Computed values

| Crystal | Space group | Method | Heat of formation [eV per atom] | observed |
|---|---|---|---|---|
| Ta9Co2S6 | P-62m, no. 189 | DFT (r2SCAN) | -0.83 | - |
| VBiSr2O6 | Cmc21, no. 36 | DFT (r2SCAN) | -2.69 | - |
| Fe2Ca2Ge2N | C2/m, no. 12 | DFT (r2SCAN) | -0.59 | - |
| Pd3Ag2 | R-3m | DFT (r2SCAN) | -0.02 | - |
| Al6Ge5 | R-3c, no. 167 | DFT (r2SCAN) | 0.04 | - |
| CaAl2As2O7 | R32 | DFT (r2SCAN) | -2.50 | - |
| GaLa2N | Cmcm, no. 63 | DFT (r2SCAN) | -1.02 | - |
| Rh3NiCe2 | R-3m, no. 166 | DFT (r2SCAN) | -0.68 | - |
| Pd8Fe3 | C2/m, no. 12 | DFT (r2SCAN) | -0.15 | - |
| Zn31GeO16S16 | C2 | r2SCANh | -1.24 | - |
| Sn2Na | C2/m, no. 12 | DFT (r2SCAN) | -0.19 | formation enthalpy -62.75 kJ/mol (298 K, acid solution calorimetry) |
| ZnCd4O5 | R3m, no. 160 | r2SCAN+rVV10 | -1.25 | - |
| ZnKAs | P63/mmc, no. 194 | r2SCAN+rVV10 | -0.59 | - |
| AlZr3O | Cmcm, no. 63 | r2SCAN+rVV10 | -1.45 | - |
| Zr4CN | C2/m, no. 12 | DFT (r2SCAN) | -1.02 | - |
| orthorhombic TiGd2O5 | - | DFT (r2SCAN) | -3.66 | - |
| SnCu5Y | Pnma, no. 62 | DFT (PBEsol) | -0.28 | - |
| HgMgS2 | I-42d, no. 122 | r2SCAN+rVV10 | -0.92 | - |
| Hg4SeS3 | P-43m, no. 215 | DFT (r2SCAN) | -0.22 | - |
| Zn5Ba3 | P63/mmc, no. 194 | r2SCAN+rVV10 | -0.21 | - |
| Ba3InCrO6 | R-3c | DFT (r2SCAN) | -2.60 | - |
| GaTi6C | R-3, no. 148 | DFT (PBEsol) | -0.35 | - |
| Sb2TeSe2 | R3m, no. 160 | rev-vdW-DF2 | -0.22 | - |
| Hf4AlN3 | P63/mmc, no. 194 | DFT (PBEsol) | -1.53 | - |
| In4AsP3 | Amm2, no. 38 | hybrid DFT (HSE06) | -0.33 | - |
| black dioptase (CuSiO3) | R-3 | r2SCAN+U | -2.16 | - |
| GaTi3O | Cmcm, no. 63 | DFT (r2SCAN) | -1.46 | - |
| Hf3AlN4 | Pm-3m, no. 221 | r2SCAN+rVV10 | -1.63 | - |
| VFe8Mn7La8Ca8O48 | P1, no. 1 | r2SCAN+U | -2.74 | - |
| TbCs3F6 | Fm-3m, no. 225 | r2SCAN+rVV10 | -3.56 | - |
| schiavinatoite (NbBO4) | - | r2SCAN+rVV10 | -2.86 | - |
| Sc4SiTe3 | P63/mmc | DFT (r2SCAN) | -1.23 | - |